Q: What does r2SCAN+rVV10+SOC give for TiIrAl3 (P3m1)?
A: The volume per atom is 16.8 Å^3/atom.

Task: estimate the r²SCAN result for KAlSiO4 (I-4).
Answer: volume per atom 15.4 Å^3/atom
In experiments on KAlSiO4 (P63), the volume is 14.35 Å³/atom (diffraction).

Q: What does HSE give for Sc2O (Fddd)?
A: The volume per atom is 15.5 Å^3/atom.

Q: What does r2SCAN+rVV10 give for Ba8Si3GeO16 (Pm)?
A: The volume per atom is 16.0 Å^3/atom.

Task: estimate the HSE result for Sr3CuAg2As3 (R32).
Answer: volume per atom 24.6 Å^3/atom

Task: estimate the GGA-PBEsol result for AlLa (Pm-3m).
Answer: volume per atom 26.4 Å^3/atom

Task: estimate the GGA-PBEsol result for BeAg2SnSe4 (I-4).
Answer: volume per atom 23.8 Å^3/atom

Task: estimate the GGA-PBEsol result for YZn6Sb (P4/mmm).
Answer: volume per atom 18.3 Å^3/atom

Task: estimate the r²SCAN result for MgZn2In2Se6 (P1) (-2% biaxial strain in the (100) plane).
Answer: volume per atom 25.9 Å^3/atom

Task: estimate the GGA-PBEsol result for Y4GePTe2 (P2/m).
Answer: volume per atom 25.7 Å^3/atom

Q: What does HSE give for NaInZrF6 (P312)?
A: The volume per atom is 19.4 Å^3/atom.

Task: estimate the Stillinger-Weber (force field) result for Cd3ZnSeTe3 (R3m).
Answer: volume per atom 30.9 Å^3/atom

Q: What does r²SCAN give for indium(III) sulfide (C2/m)?
A: The volume per atom is 23.2 Å^3/atom.
In the lab, In2S3 (R-3c) shows a volume of 21.83 Å³/atom (diffraction).

Task: estimate the r²SCAN result for YTaSb (P4/nmm).
Answer: volume per atom 23.2 Å^3/atom

Q: What does PET-MAD-S 1.6 (machine-learned potential) give for Ag5Sn (C2)?
A: The volume per atom is 18.3 Å^3/atom.

Task: estimate the HSE result for Pd2PtTe3Se3 (R3).
Answer: volume per atom 22.3 Å^3/atom